1. CuFeInO4 in Cm: r²SCAN+U computed VBM–CBM gap 1.71 eV
2. AlZr3N5 in C2/m: r2SCAN meta-GGA computed VBM–CBM gap 0.98 eV
3. MgWN2 in R3m: HSE06 hybrid DFT computed VBM–CBM gap 1.45 eV
4. potassium metagallate (KGaO2) in I-42d: HSE06 hybrid DFT computed VBM–CBM gap 4.82 eV
5. YBiO4 in P2/c, non-spin-polarized: r²SCAN+U+rVV10 computed VBM–CBM gap 1.19 eV
6. Fe3Ni2Cu3 in P4/mmm: r2SCAN meta-GGA computed VBM–CBM gap 0.00 eV
7. Li2BiIO5 in P3: r2SCAN meta-GGA computed VBM–CBM gap 1.37 eV
8. LuFe2Zn4 in I4/mmm: r2SCAN meta-GGA computed VBM–CBM gap 0.00 eV
9. YFe2GeC in Cmcm, non-spin-polarized: r2SCAN meta-GGA computed VBM–CBM gap 0.00 eV
10. Ni6MoO8 in Fm-3m: r²SCAN+U computed VBM–CBM gap 1.44 eV
11. wurtzite beryllium oxide in P63mc: HSE06 hybrid DFT computed VBM–CBM gap 9.58 eV [lab value: band gap = 10.6 eV (wurtzite)]
12. ZnCr2O2(PO4)2 in P21/c: r²SCAN+U computed VBM–CBM gap 0.51 eV